Calculated properties

DFT-r2SCAN run on TaInO3 (Fd-3m) finished: incompressibility = 140 GPa
DFT-PBEsol run on Ru5FeB12 (P-62m) finished: incompressibility = 312 GPa
DFT-r2SCAN run on AlGa2Li4 (R-3m) finished: incompressibility = 41 GPa
DFT-r2SCAN run on Nb4ScB6P2 (P-6m2) finished: incompressibility = 236 GPa
DFT-r2SCAN run on BeHf2B3 (P6/mmm) finished: incompressibility = 219 GPa
DFT-r2SCAN run on trititanium aluminide (Ti3Al) (P6_3/mmc) finished: incompressibility = 121 GPa; vs expt.: bulk modulus 113 GPa
DFT-r2SCAN run on TaCuSe2 (P6_3mc) finished: incompressibility = 112 GPa
DFT-r2SCAN run on Tm4As3S3 (P4mm) finished: incompressibility = 81 GPa
DFT-r2SCAN run on Th2PbO2 (P-3m1) finished: incompressibility = 105 GPa
DFT-r2SCAN run on Ga5Co6Ti (Cmmm) finished: incompressibility = 179 GPa
r2SCAN+rVV10 run on Na5Ca2N (P-3m1) finished: incompressibility = 15 GPa
DFT-r2SCAN run on PoTe3O12 (R-3) finished: incompressibility = 99 GPa
DFT-r2SCAN run on Sn6CaBa (P4/mmm) finished: incompressibility = 45 GPa
r2SCAN+U run on Cr2O3 (R-3c) finished: incompressibility = 233 GPa; vs expt.: bulk modulus 231 GPa (powder, X-ray diffraction under hydrostatic compression)
DFT-r2SCAN run on beryllium diboride (BeB2) (Cmcm) finished: incompressibility = 176 GPa; vs expt.: BeB2 (P6/mmm): bulk modulus 163 GPa (ceramic, contains a small amount of Be2B, sample density 2.25 g/cm3)
r2SCAN+U run on Ni8Bi8O23 (Pmc2_1) finished: incompressibility = 118 GPa